Computed values

With r2SCAN+U, we obtain for orthorhombic Co5O10H4 in Pnma a magnetic moment of 0.00 μB/atom.
Calculations on InSb2Se in P-1 with HSE06 hybrid DFT yield a calculated band gap of 0.90 eV.
Calculations on a neutral oxygen vacancy (VO) in rhombohedral Ir6Ba3CsO19 in R3 with r2SCAN meta-GGA yield a change of the net moment by a vacancy of 0.33 μB.
With r2SCAN+U, we obtain for orthorhombic MnNi15O16 in Immm a volume of 9.2 Å³/atom.
With HSE06 hybrid DFT, we obtain for orthorhombic Mn4Mg21Ca3O32 in Cmmm a largest atomic moment of 2.66 μB, a magnetisation of 0.00 T and a lead of parallel spins over the best other order of -2 meV per magnetic atom.
With r2SCAN meta-GGA, we obtain for cubic Cu3BiTe4 in P-43m a volume of 28.6 Å³/atom.
With r2SCAN meta-GGA, we obtain for hexagonal AuCa2As2 in P-6m2 (remark: the magnetic order is undecided) a largest atomic moment of 0.34 μB, a magnetisation of 0.05 T, a size of the spin polarisation at Fermi level of 44 % and a lead of parallel spins over the best other order of 0.0 meV per magnetic atom.
Calculations on the (302) surface plane of orthorhombic Zr2S in Pnma with r2SCAN+rVV10 (remark: perhaps lowered by a distortion) yield a surface energy of 1.70 J/m2.
Calculations on Li2Cu2SiTe3Se in Pnma with r2SCAN meta-GGA yield a bulk modulus of 41 GPa.
With r2SCAN+U, we obtain for Ni7FeGe8Te8O48 in P-3 a volume of 10.6 Å³/atom.
Calculations on orthorhombic SnMgS2 in Cmc2_1 with HSE06+D3 yield a calculated band gap of 2.17 eV.
With r2SCAN meta-GGA, we obtain for the (113) surface plane of tetragonal Pt5PaSi in P4/mmm a surface energy of 1.39 J/m2.
With r2SCAN meta-GGA, we obtain for orthorhombic Ti4Ge2N3 in Cmce a calculated band gap of 0.00 eV.
Calculations on the (001) surface of NiCu16ZnGe6 in Pm with r2SCAN meta-GGA yield an adsorption energy of whole H2 in r2SCAN of -0.40 eV.
Calculations on the (100) surface plane of monoclinic MgCaCl4 in P2/m with r2SCAN+rVV10 yield a surface energy of 0.42 J/m2.
With r2SCAN+rVV10, we obtain for the (201) surface plane of orthorhombic AlMgTbTe4 in Pnma a surface energy of 0.56 J/m2.
With HSE06 hybrid DFT, we obtain for Lu2S3 in Pnma a calculated band gap of 1.42 eV. In the lab, Lu2S3 (R-3c) shows a band gap of 3.44 eV (295 K, optical absorption edge).
With r2SCAN+rVV10, we obtain for triclinic InZn3LiS5 in P1 a formation energy of -1.02 eV/atom.
With r2SCAN+U, we obtain for CoGa3O6 in P21/m a volume of 10.1 Å³/atom.
Calculations on Ag4HgCdGe2S8 in P-4 with r2SCAN meta-GGA yield a formation energy of -0.37 eV/atom.
With r2SCAN meta-GGA, we obtain for monoclinic AgO in P2_1/c a density of 7.60 g/cm³, an energy above competing phases of -34 meV/atom and a cohesive energy of 3.01 eV/atom. Experiment gives it a density of 7.5 g/cm³ (298 K).
With r2SCAN meta-GGA, we obtain for orthorhombic Hf3Sc6Ag2Sr6Ba6Li4O24Te6 in Immm a calculated band gap of 2.42 eV.
Calculations on hexagonal Lu48Er15Si in P-6m2 with DFT (PBEsol) (remark: 4f moments left out) yield a magnetic moment of 0.00 μB/atom.
With HSEsol, we obtain for orthorhombic SiAs2O5 in Cmc2_1 a magnetic moment of 0.00 μB/atom.
With r2SCAN+rVV10, we obtain for NiAs-type MgTe in P63/mmc (no spin) a density of 4.85 g/cm³ and a cohesive energy of 3.17 eV/atom. In experiments on MgTe (phase not stated), the density is 3.86 g/cm³ (hexagonal) and the cohesive energy is 2.86 eV per atom (heats of formation).
With r2SCAN meta-GGA, we obtain for monoclinic HgAg2SiS4 in Pc a shear modulus of 16 GPa and a Young's modulus of 43 GPa.
With r2SCAN meta-GGA, we obtain for rhombohedral Mg3B2O2 in R-3m a formation energy of -1.72 eV/atom.
With r2SCAN+U+rVV10, we obtain for the (001) surface plane of triclinic (VO)2(SO4)2·H2O in P-1 (remark: may be polar) a surface energy of 0.69 J/m2.
With r2SCAN meta-GGA, we obtain for rhombohedral HgMgSeS in R3m a bulk modulus of 53 GPa.
With HSEsol, we obtain for Sr5Sc12TeSe24 in P1 a formation energy of -1.93 eV/atom.
Calculations on tetragonal InHg2LiS4 in I-4 with DD-r2SCANH with spin-orbit coupling yield an excess of the least direct gap over the band gap by DD-r2SCANH of 0.00 eV.
Calculations on rhombohedral AlFeLa2O6 in R32 with r2SCAN meta-GGA yield a largest atomic moment of 3.82 μB, a magnetisation of 0.00 T and a lead of parallel spins over the best other order of -192 meV per magnetic atom.